DFT results

1. GeN2OSi (100) surface [P21], 4.8 Å film: PBE+D3(BJ) calculated band gap 2.67 eV
2. ordered CoGe0.25Si0.75 [R3], Fe substitutional on Co (next to 6 Co, 1 Ge and 6 Si), 1 in 16: SevenNet-l3i5 (machine-learned potential) substitution energy 0.29 eV
3. In2Li [P-3m1]: DFT-PBE volume 23.1 Å³/atom
4. β-GaInO3 (001) surface, 17.9 Å film: DFT-r2SCAN electron affinity 5.83 eV
5. Heusler TiCo2Sn [Fm-3m], (110) surface, 6.5 Å film: DFT (LDA) work function 4.56 eV
6. In3SSe2 [Cm], two-dimensional crystal, 1 layer: PBE+D3(BJ) (remark: doubtful) hole mass (harmonic mean over directions) 3.522 m_e
7. AlB3P4 [P-43m]: PET-OMat-S (machine-learned potential) volume 14.0 Å³/atom
8. cadmium(II) telluride, (110) slab, about 14 Å thick, with Se for the outermost Te: HSE06@PBE calculated band gap 1.69 eV
9. Hg3S2Se (100) surface [I-4m2], 8.4 Å film: DFT-PBE ionization energy 5.39 eV
10. manganese monoboride, (001) slab, about 8 Å thick: DFT-r2SCAN (remark: doubtful) work function 4.55 eV
11. TaSi5C6 [P3m1], P substituting for C (site 3 of 6), 1 in 24: DFT-r2SCAN substitution energy 1.70 eV
12. 2H-tungsten(IV) sulfide [P63/mmc], two-dimensional crystal, 1 layer: LAK ionization energy 5.92 eV; vs expt.: WS2 (R3m): ionisation energy = 5.74 eV (film, 1 layer)
13. Ga6Se5Te, two-dimensional crystal: HSE06@PBE (remark: doubtful) electron affinity 3.39 eV
14. indium gallium zinc oxide [R3m]: HSE06@PBE calculated band gap 2.86 eV; vs expt.: InGaZnO4 (phase not stated): band gap = 3.4 eV
15. C3Nb4 (11-20) surface [R-3m], 7.8 Å film: DFT-PBEsol density of states within about 0.2 eV of the Fermi level 0.621 states/eV per atom
16. HfTiGe2Si2 [F222], Zr substituting for Ti, 1 in 6: MACE-MPA-0 (machine-learned potential) substitution energy -0.25 eV
17. Al4GeO8 (001) surface [C2/m], 7.6 Å film: DFT-PBEsol calculated smallest direct gap 1.874 eV
18. rock-salt magnesium selenide [Fm-3m], neutral Mg vacancy, 32-atom cell: DFT-r2SCAN mean outward shift of the defect site's first shell of neighbours 0.064 Å, largest shift of a host atom 0.064 Å
19. rock-salt columbium carbide (001) surface, 13.4 Å film: DFT-PBE mean distance to the nearest neighbour 2.183 Å, distance between the film's outermost nuclei 11.30 Å, shortest distance between two atoms 2.075 Å
20. scandium monogermanide [Cmcm]: DFT-PBEsol formation energy -0.91 eV/atom
21. C4Si3Ta [Cm], neutral Si vacancy (site 3 of 3), 24-atom cell, from the pure elements: MS2 (remark: doubtful: it includes the strain energy of another functional's geometry) formation energy 0.76 eV
22. LiSc (110) surface [P4/mmm], 12.5 Å film: PET-OMAD-S (machine-learned potential) surface energy 0.86 J/m2
23. Cd4Te3Se [R3m], neutral Cd vacancy (site 2 of 2), under -3% of biaxial strain in the (111) plane, 32-atom cell, from the pure elements: SevenNet-l3i5 (machine-learned potential) formation energy 0.96 eV
24. N2OSiTi (010) surface [Cc], 11.6 Å film: rSCAN electron affinity 3.33 eV